HSE06+D3 gives monoclinic C2H4N2O2 in P21/c, #14 a smallest first-neighbour distance of hydrogen of 1.036 Å and a first-shell H bond distance (max.) of 1.093 Å.
DFT-HSE06 predicts that monoclinic Mg1 O6 P2 in C2/m, #12 has a theoretical smallest valence-to-conduction band gap at the same k-point of 7.330 eV and a median photon energy of the optical transitions of 14.52 eV.
SCAN+rVV10 gives tetragonal Ag6 Ca1 Si2 in P4/mmm, #123 a formation enthalpy of -0.16 eV per atom.
In experiments on CuAlS2 (chalcopyrite, I-42d), the band gap is 3.5 eV (298 K). PBEsol+D3 predicts that CuAlS2 in P42/m has a theoretical electronic band gap of 2.71 eV.
DFT-PBEsol gives rhombohedral B2 Co1 O6 Sn1 in R-3, #148 a V/N of 9.5 Å³ per atom.
As measured, unstrained O6 Sn1 Ta2 (Cc) has a volume of 12.85 Å³/atom (diffraction). r2SCAN+D3(BJ)-ATM predicts that monoclinic O6 Sn1 Ta2 in C2/c, #15 (+2% uniaxial strain along [010]) has a V/N of 13.0 Å³ per atom.
GFN1-xTB (tight binding) predicts that cubic Pb3 Se4 Zn1 in P-43m, #215 has a C11 of 52.77 GPa, a C12 of 40.35 GPa and a C44 of -20.08 GPa.
DFT (LDA) predicts that hexagonal Ta1 V5 in P-62m, #189 (remark: doubtful: it includes the strain energy of another functional's geometry) has a formation enthalpy of 0.33 eV per atom.